DFT results

Task: estimate the r2SCAN+rVV10 result for RuAsTe (P21/c, no. 14).
Answer: modulus of rigidity 95 GPa and modulus of elasticity 231 GPa

Task: estimate the Meep, on PBEsol result for Tm6CoBi2 (P-62m, no. 189) (gap: HSE06, wavelength: 365, period: 100, width: 30, height: 150).
Answer: 365 nm extinction ratio as a wire-grid polarizer 29.8 dB and wire grid polarizer transmission (365 nm) 65 %

Task: estimate the r2SCAN result for Cd2GeSe4 (I-42m, no. 121).
Answer: phonon thermal conductivity κ_ph in the direction where it is highest, from the Boltzmann equation with r2SCAN at room temperature 3.69 W m⁻¹ K⁻¹

Task: estimate the Boltzmann equation in the hybrid HSE06, with Ir's mass set to 40 result for Cs4IrO4 (C2/m, no. 12) (temperature: 300, mass of: Ir, mass: 40.0) (remark: without scattering by spins).
Answer: lattice thermal conductivity along the b axis at room temperature from the Boltzmann transport equation in HSE06 with the atomic mass of one element changed 0.85 W m⁻¹ K⁻¹ and HSE06 phonon thermal conductivity in the c direction at room temperature from the Boltzmann transport equation with the mass of one atomic species changed 0.62 W m⁻¹ K⁻¹

Q: What does GW (G0W0@r2SCAN) give for Rb2Ba(CO3)2 (R-3m, no. 166) (start: r²SCAN)?
A: The calculated band gap is 6.76 eV.

Q: What does r2SCAN give for Y2InSn3 (Cmmm)?
A: The bulk modulus is 63 GPa.

Task: estimate the r2SCAN+rVV10 result for the Th4AlGe (310) surface (I422, no. 97).
Answer: surface energy 1.61 J/m2

Q: What does G0W0@r2SCAN, with spin-orbit coupling where it matters, averaged at 300 K, over all directions give for Li2MgZrO4 (I-4m2)?
A: The G₀W₀ mean hole effective mass m_h* is 1.51 m0.

Task: estimate the Boltzmann equation in r2SCAN result for Ba4Zr3O10 (I4/mmm, no. 139).
Answer: relative coherence contribution to the lattice thermal conductivity at room temperature (BTE, r2SCAN) 18.03 %, κ_ph anisotropy ratio (max/min, 300 K, r2SCAN-BTE) 1.72, κ_lat along the lowest-conductivity axis (T = 300 K, r²SCAN) 2.06 W m⁻¹ K⁻¹, mean relative spectral width of the phonon modes at room temperature from Boltzmann transport theory at the r²SCAN level 4.62 % and BTE-calculated mean phonon thermal conductivity κ_ph at room temperature using the r²SCAN functional 3.05 W m⁻¹ K⁻¹

Task: estimate the r2SCANh result for rhombohedral DyOF (remark: without LO-TO splitting).
Answer: maximum zone-center phonon frequency (no LO-TO splitting) 495 cm⁻¹

Task: estimate the HSE06 result for Zn3MnSe4 (P-43m, no. 215).
Answer: calculated band gap 2.41 eV

Q: What does r2SCAN give for ThMo2Si2C (P4/mmm, no. 123)?
A: The modulus of rigidity is 108 GPa and the modulus of elasticity is 275 GPa.

Task: estimate the r2SCAN+rVV10 result for the Th4OsBi3 (011) surface (P2/c, no. 13).
Answer: E_vac − E_F 3.72 eV

Task: estimate the derived from AMSET without the carriers' screening of phonons (r2SCAN's bands fitted to HSE06's, with spin-orbit coupling), and from the phonons' Boltzmann equation (r2SCAN+rVV10) result for Zn5In2Te8 (I-4m2, no. 119).
Answer: dimensionless figure of merit at 900 K, optimised over electron concentration, with the phonon thermal conductivity scaled from 300 K 0.568

Q: What does r2SCAN give for NaTi2N3 (I4/mmm, no. 139)?
A: The calculated smallest direct band-gap energy E_g,dir is 1.09 eV.

Task: estimate the r2SCAN+rVV10 result for Ca4Bi2O (I4/mmm, no. 139).
Answer: calculated smallest direct band-gap energy E_g,dir 1.45 eV

Task: estimate the r2SCAN+U result for HoVO3 (Pnma).
Answer: density 7.91 g/cm3 and decomposition energy ΔE_d (compound minus competing phases) -44 meV per atom

Q: What does r2SCAN+rVV10 give for the ThTa2O7 (20-1) surface (C2/m, no. 12)?
A: The VBM depth below vacuum is 7.38 eV.

Q: What does r2SCAN+rVV10 give for the hexagonal Sb2Te (01-11) surface?
A: The E_vac − E_F is 4.28 eV.

Task: estimate the HSE06 result for K4Hf5O12 (P-3m1, no. 164).
Answer: calculated band gap 4.73 eV

Q: What does r2SCAN give for Cu4CdZnSn2S8 (P-42m)?
A: The density is 4.69 g/cm3, the decomposition energy ΔE_d (compound minus competing phases) is 10 meV per atom and the crystal binding energy relative to isolated atoms is 3.55 eV/atom.

Q: What does Slack's formula on r2SCAN+U's elastic constants give for Li2MnGeO4 (Pmn21, no. 31)?
A: The κ_L (Slack, 300 K) is 3.43 W m⁻¹ K⁻¹.

Q: What does r2SCAN+rVV10 give for CaCdZn2Se4 (I-4, no. 82)?
A: The density is 4.68 g/cm3, the decomposition energy ΔE_d (compound minus competing phases) is 122 meV per atom and the crystal binding energy relative to isolated atoms is 3.27 eV/atom.

Q: What does r2SCAN+rVV10 give for TiTa2Mo (F-43m, no. 216)?
A: The total magnetic moment per atom is 0.00 μB per atom.

Q: What does r2SCAN give for MgOsF6 (R-3, no. 148) (remark: the magnetic order is undecided)?
A: The total magnetic moment per atom is 0.25 μB per atom.

Q: What does r2SCAN+rVV10 give for AgCdInS3 (Cm, no. 8)?
A: The atomic volume is 24.5 Å³ per atom.

Q: What does the RPA on the volume (on r2SCAN's orbitals) give for 1T-TiTe2 (P-3m1)?
A: The equilibrium volume V_0 within the random phase approximation (RPA) is 26.91 Å³ per atom.
As measured, TiTe2 (P-3m1) has a volume of 26.76 Å³/atom (diffraction).

Task: estimate the r2SCAN result for the Na8BeAl4Si7O24Cl2 (121) surface (P-4, no. 81) (remark: perhaps lowered by a distortion).
Answer: surface energy 1.22 J/m2

Task: estimate the r2SCAN, harmonic result for monoclinic SrNb2O6.
Answer: r2SCAN frequency of the lowest optical mode at Γ (negative values denote imaginary frequencies) 81 cm⁻¹, frequency of the top phonon branch at Γ at the r2SCAN level, ignoring LO-TO splitting 889 cm⁻¹, ω_min at cell-doubling q-points (r2SCAN, negative if imaginary) 50 cm⁻¹, most negative vibrational frequency with the r2SCAN meta-GGA (0 if all frequencies are real) 0 cm⁻¹, highest phonon frequency calculated with r2SCAN 889 cm⁻¹ and first moment of the normalized r2SCAN phonon density of states 358 cm⁻¹

Q: What does r2SCAN give for Fe4CoB2P (I4/mcm)?
A: The maximum local magnetic moment is 2.12 μB, the saturation magnetization is 1.45 T, the modulus of the electron spin polarization P(E_F) is 55 % and the lowest energy among non-FM spin configurations, referenced to FM is 6 meV per magnetic atom.
When Fe4CoB2P (alloy, tetragonal Cr5B3 type, I4/mcm) is measured, the saturation moment per atom is 0.8387 μB (5 K, SQUID magnetometry).

Task: estimate the HSE06+D3 result for HgCdTe2 (R3m, no. 160).
Answer: calculated smallest direct band-gap energy E_g,dir 0.69 eV, calculated E_g^SOC 0.39 eV, density 7.05 g/cm3 and decomposition energy ΔE_d (compound minus competing phases) 4 meV per atom

Q: What does Kwant, on bands from HSE06 with spin-orbit coupling give for SiS2 (P42/mnm) (donors: 5, acceptors: 5, bias: 0.3, permittivity: 11.7) (remark: with a chosen permittivity of 11.7)?
A: The reverse tunneling current at V_R = 0.3 V is 5 log₁₀ of A/cm², the zero-bias tunnelling resistance-area product R_0A is -4.6 log₁₀ of Ω cm² and the J_peak (forward tunnelling) is 2.9 log₁₀ of A/cm².